{"compound": "rhombohedral CuFeC2O6", "space_group": "R-3, No. 148", "system": "cell parameters taken from MnFeC2O6", "method": "GGA-PBE", "mean distance to the nearest neighbour [Å]": 1.476, "mean distance from the Cu site to its 6 nearest neighbours [Å]": 2.264}
{"compound": "scheelite-type KO4I", "system": "cell parameters taken from KO4Br", "method": "GGA-PBEsol", "remark": "doubtful", "mean distance to the nearest neighbour [Å]": 1.963, "mean distance from the I site to its 4 nearest neighbours [Å]": 1.819}
{"compound": "monoclinic ordered FeS0.5Se0.5", "space_group": "P21/m, No. 11", "method": "revPBE", "density of states within about 0.4 eV of the Fermi level [states/eV per atom]": 0.614, "largest spin moment on one atom [μB]": 2.625}
{"compound": "tetragonal Cd3SnS2Te2", "space_group": "P4/mmm, No. 123", "method": "PET-OMat-S (machine-learned potential)", "shear modulus (Hill average) [GPa]": 21.89, "Young's modulus (Hill average) [GPa]": 57.32, "elastic constant C11 [GPa]": 87.71, "elastic constant C12 [GPa]": 39.17, "elastic constant C13 [GPa]": 33.13, "elastic constant C33 [GPa]": 69.19}
{"compound": "monoclinic AsInP2", "space_group": "Cm, No. 8", "method": "GGA-PBEsol", "computed band gap [eV]": 0.0}
{"compound": "orthorhombic ordered Zr0.5Ti0.5Si", "space_group": "Pmmm, No. 47", "method": "GGA-PBE", "longest distance from Si to its first shell of neighbours [Å]": 2.957}
{"compound": "tetragonal NaSnIBr2", "space_group": "P4/mmm, No. 123", "method": "PET-MAD-S 1.6 (machine-learned potential)", "remark": "without LO-TO splitting", "highest zone-center phonon [cm-1]": 77}
{"compound": "trigonal Pt2NiCuAl5", "space_group": "P3m1, No. 156", "system": "P = 4.5 GPa", "method": "PW91", "computed band gap [eV]": 0.0}
{"compound": "tetragonal FePd3Cu3Al", "space_group": "P-4m2, No. 115", "method": "GGA-PBEsol", "volume [Å³/atom]": 13}
{"compound": "monoclinic HfZrTi2N2", "space_group": "P21, No. 4", "system": "biaxial ε∥ = -1.2%, (010) plane", "method": "GGA-PBE", "lattice constant a [Å]": 5.152, "lattice constant b [Å]": 5.228, "lattice constant c [Å]": 6.252, "density [g/cm³]": 7.760, "mean distance to the nearest neighbour [Å]": 2.136, "shortest distance from Hf to its first shell of neighbours [Å]": 2.220}
{"compound": "HgPbSTe", "space_group": "R3m", "method": "PET-OMat-S (machine-learned potential)", "elastic constant C11 [GPa]": 44.03, "elastic constant C12 [GPa]": 23.30, "elastic constant C13 [GPa]": 14.10, "elastic constant C33 [GPa]": 27.76, "elastic constant C44 [GPa]": -5.63}
{"compound": "Heusler TmAg2In", "method": "GGA-PBEsol", "density of states within about 0.2 eV of the Fermi level [states/eV per atom]": 2.548, "mean Fermi velocity [10⁵ m/s]": 1.373, "spin polarisation near the Fermi level [%]": -82.15, "shear modulus (Hill average) [GPa]": 20.43, "Young's modulus (Hill average) [GPa]": 56.28, "elastic constant C11 [GPa]": 89.28}
{"compound": "rhombohedral ordered Ge0.25Si0.75", "space_group": "R3m, No. 160", "system": "biaxial ε∥ = +2%, (0001) plane", "method": "Tersoff (force field)", "lowest optical phonon at the zone centre (negative if imaginary) [cm⁻¹]": 139.3}
{"compound": "SiSe2", "space_group": "I-42d", "system": "on the lattice of SiS2", "method": "GW (G0W0@PBE)", "computed smallest direct gap [eV]": 2.141}
{"compound": "orthorhombic ordered ZnS0.5Se0.5", "space_group": "Pmn21, No. 31", "method": "r²SCAN", "formation energy [eV/atom]": -0.9}
{"compound": "half-Heusler HfPtGe", "method": "LDA", "Poisson's ratio (Hill average)": 0.328, "longitudinal speed of sound in a polycrystal [km/s]": 4.466, "transverse speed of sound in a polycrystal [km/s]": 2.259, "elastic Debye temperature [K]": 284.5}
{"compound": "Rb2SBr3I3", "space_group": "R3m", "system": "+1.5% shear strain between [0001] and [1-100]", "method": "PBE0@PBE", "computed smallest direct gap [eV]": 2.446}
{"compound": "rhombohedral SrMgSe2", "space_group": "R-3m, No. 166", "system": "+1.5% biaxial (0001) strain at constant perpendicular cell length", "method": "PBEsol+D3", "energy relative to the unstrained cell [meV/atom]": 4.452, "mean in-plane stress, positive in tension [GPa]": 1.815}
{"compound": "tetragonal ordered GaP0.5As0.5", "space_group": "P-4m2, No. 115", "system": "biaxial ε∥ = +0.5%, (100) plane", "method": "GGA-PBE", "hole mass (harmonic mean over directions) [m_e]": 0.109, "energy relative to the unstrained cell [meV/atom]": 0.505, "mean in-plane stress, positive in tension [GPa]": 0.761}
{"compound": "cubic LiH", "space_group": "Fm-3m, No. 225", "method": "LDA", "volume [Å³/atom]": 8, "experiment": "volume = 8.16 Å³/atom (diffraction)"}
{"compound": "Ga4PAsSb2", "space_group": "P3m1", "method": "PET-MAD-S 1.6 (machine-learned potential)", "shear modulus (Hill average) [GPa]": 35.61, "Young's modulus (Hill average) [GPa]": 88.74, "elastic constant C11 [GPa]": 107.3, "elastic constant C12 [GPa]": 37.13, "elastic constant C13 [GPa]": 25.64, "elastic constant C33 [GPa]": 133.5}
{"compound": "trigonal Ge5Sn7", "space_group": "P3m1, No. 156", "method": "PET-OMAD-S (machine-learned potential)", "volume [Å³/atom]": 30}
{"compound": "MgBi", "space_group": "P-6m2", "system": "-2% biaxial strain in the (0001) plane", "method": "PET-OMAD-S (machine-learned potential)", "energy relative to the unstrained cell [meV/atom]": 1.309, "mean in-plane stress, positive in tension [GPa]": -0.310}
{"compound": "orthorhombic ZnHgSTe", "space_group": "Pmm2, No. 25", "method": "LDA", "volume [Å³/atom]": 26}
{"compound": "orthorhombic Ti3W4", "space_group": "Fmmm, No. 69", "system": "uniaxial [001] strain of -1.6%", "method": "PET-MAD-S 1.6 (machine-learned potential)", "energy relative to the unstrained cell [meV/atom]": 2.632, "uniaxial stress, positive in tension [GPa]": -3.258}
{"compound": "3R-MoS2", "space_group": "R3m", "system": "+0.75% shear strain between [0001] and [11-20]", "method": "SevenNet-l3i5+D3(BJ) (machine-learned potential)", "remark": "without LO-TO splitting", "highest zone-center phonon [cm-1]": 460, "experiment": "unstrained MoS2 (P63/mmc): highest zone-centre phonon = 470 cm⁻¹ (300 K, infrared reflectivity)"}
{"compound": "tetragonal HfTiSnSiO8", "space_group": "I-4m2, No. 119", "system": "P = 12 GPa", "method": "GGA-PBEsol", "lattice constant a [Å]": 6.386, "lattice constant c [Å]": 6.339, "density [g/cm³]": 6.439, "mean distance to the nearest neighbour [Å]": 1.791, "shortest distance from O to its first shell of neighbours [Å]": 1.619, "longest distance from O to its first shell of neighbours [Å]": 1.896}
{"compound": "trigonal Ga2InN3", "space_group": "P-3m1, No. 164", "method": "PET-OMat-S (machine-learned potential)", "formation energy [eV/atom]": 0.1}
{"compound": "monoclinic Sr2HfRuO6", "space_group": "C2/m, No. 12", "system": "+4.5% biaxial (001) strain at constant perpendicular cell length", "method": "GGA-PBEsol", "computed band gap [eV]": 0.0}
{"compound": "cubic Ir2Sb", "space_group": "Fm-3m, No. 225", "method": "MACE-MPA-0 (machine-learned potential)", "longitudinal speed of sound in a polycrystal [km/s]": 4.080, "transverse speed of sound in a polycrystal [km/s]": 1.900, "elastic Debye temperature [K]": 241.6}
{"compound": "rhombohedral BaPbH6", "space_group": "R-3m, No. 166", "method": "GGA-PBE", "remark": "doubtful", "density of states within about 0.2 eV of the Fermi level [states/eV per atom]": 0.026}
{"compound": "trigonal In3AlP3As", "space_group": "P3m1, No. 156", "system": "+1.5% [0001] uniaxial strain, lateral dimensions fixed", "method": "r²SCAN", "hole mass (harmonic mean over directions) [m_e]": 0.206, "energy relative to the unstrained cell [meV/atom]": 2.456, "uniaxial stress, positive in tension [GPa]": 2.117}